First-principles data

Neutral W<sub>Se</sub> in ordered WS<sub>1.5</sub>Se<sub>0.5</sub> [P3m1] (simulation box of 24 atoms) was studied in DFT (PBE), where its total magnetic moment per cell equals 2 μB and its highest spin moment of any atom equals 1.846 μB.
Within WC, the (110) surface of VNiSi [F-43m] (7.8 Å film) (remark: doubtful: the gap is so narrow that the bands may be crossed or inverted) is found to have a calculated E<sub>g</sub>^dir of 0.031 eV.
A 2D sheet of BiSb<sub>3</sub>Se<sub>6</sub> was studied in TPSS, where its ionization potential (IP) equals 5.60 eV.
The (100) surface of CsSrBr3 [Pnma] (8.4 Å film) was studied in rSCAN, where its calculated band gap equals 4.84 eV.
NiRu [P4/mmm] was studied in DFT (PBEsol), where its out-of-plane (c-axis) ρλ product equals 4.595 10⁻¹⁶ Ω m² and its alloy formation energy referenced to the Fm-3m phases of nickel and ruthenium equals 104.4 meV per atom.
the BaAl<sub>4</sub> (100) surface [I4/mmm] (t<sub>film</sub> = 9.0 Å) was studied in DFT (PBEsol), where its vacuum work function equals 3.52 eV.
Within DFT (PBEsol), Ga<sub>Co</sub> in CoRh<sub>2</sub>O<sub>4</sub> [I4<sub>1</sub>/amd] (site fraction 1/4) is found to have a length of lattice vector a of 5.970 Å, a c-axis lattice parameter of 8.438 Å, a mean dopant–neighbour distance over the 4 closest atoms of 1.910 Å and a volume change per atom of 0.492 %.
K2WBr5Cl [I4mm] was studied in DFT (PBE) (remark: doubtful: the cell and its end members may not have kept one structure), where its E<sub>mix</sub> (ref. K<sub>2</sub>WCl<sub>6</sub> and K<sub>2</sub>WBr<sub>6</sub>, both Fm-3m) equals 1.719 meV per atom.
Within DFT (PBEsol), Ge<sub>Al</sub> (site 1 of 3) in Al<sub>2</sub>O<sub>3</sub> [R-3] (6.25% Ge doping) is found to have a total magnetic moment per cell of 0.998 μB and a highest spin moment of any atom of 0.356 μB.
Neutral V<sub>As</sub> in zinc blende InAs (simulation box of 32 atoms) was studied in r²SCAN+D4 (remark: doubtful), where its total magnetic moment per cell equals 0.991 μB.
Within DFT (PBEsol), the BaTlSiH (11-20) surface [P3m1] (t<sub>film</sub> = 6.8 Å) is found to have an ionization potential (IP) of 3.80 eV.
Within MS2, a 2D sheet of MoTe<sub>2</sub> is found to have an ionization potential (IP) of 5.01 eV.
ordered Cs<sub>0.75</sub>K<sub>0.25</sub>Br [Im-3m] was studied in DFT (PBE), where its CBM effective mass equals 0.37 m₀.
Within PW91, neutral Ga<sub>Al</sub> (site 1 of 2) in ordered Al<sub>0.5</sub>Ga<sub>0.5</sub>N [P3m1] (32-atom cell, μ<sub>i</sub> = μ<sub>i</sub>(pure element)) (remark: doubtful: it includes the strain energy of another functional's geometry) is found to have a defect formation energy of 2.12 eV.
Within MACE-MPA-0+D3(BJ) (machine-learned potential), Zn4Sn2SiGeO12 [R3] (remark: doubtful: the cell and its end members may not have kept one structure) is found to have an E<sub>mix</sub> (ref. Zn<sub>2</sub>SnGeO<sub>6</sub> and Zn<sub>2</sub>SnSiO<sub>6</sub>, both R3) of 2.639 meV per atom.
Ge7Si [R3m] was studied in DFT (r2SCAN), where its length of lattice vector a equals 3.989 Å and its c-axis lattice parameter equals 39.05 Å.
The (11-20) surface of 6R-CaSi2 [R-3m] (7.7 Å film) was studied in PW91, where its calculated band gap equals 0.00 eV. Experiment gives bulk CaSi2 (6-layer polytype, R-3m) a band gap of 0 eV (metallic, no gap).
A 2D sheet of MoS<sub>2</sub> was studied in rSCAN, where its calculated maximum bandgap in the neighbourhood of the Fermi energy equals 1.679 eV and its calculated energy gap between occupied and unoccupied states equals 1.679 eV.
alpha-Sb<sub>2</sub>Te<sub>3</sub> was studied in r²SCAN+D4, where its CBM effective mass equals 0.12 m₀.
Li4ICl3 [Pm-3m] was studied in PET-OMAD-S (machine-learned potential), where its E<sub>f</sub> equals -1.67 eV/atom.
Within PBE0@PBE, the ferroelectric orthorhombic HfO<sub>2</sub> (100) surface (t<sub>film</sub> = 10.5 Å) is found to have a calculated band gap of 6.67 eV. Experiment gives bulk HfO2 (P21/c) a band gap of 5.9 eV.
The (11-20) surface of Ti2Pt2GeSi [R3m] (4.2 Å film) was studied in MACE-MPA-0+D3(BJ) (machine-learned potential), where its surface energy γ equals 2.18 J/m^2.
Within r²SCAN+D3(BJ), SnPtS<sub>2</sub>Se<sub>2</sub> [P3m1] is found to have a calculated maximum bandgap in the neighbourhood of the Fermi energy of 0.646 eV and a calculated energy gap between occupied and unoccupied states of 0.646 eV.
A (010) slab of rammelsbergite (NiAs<sub>2</sub>) (t<sub>film</sub> = 11.5 Å) was studied in DFT (PBEsol), where its surface energy γ equals 1.17 J/m^2.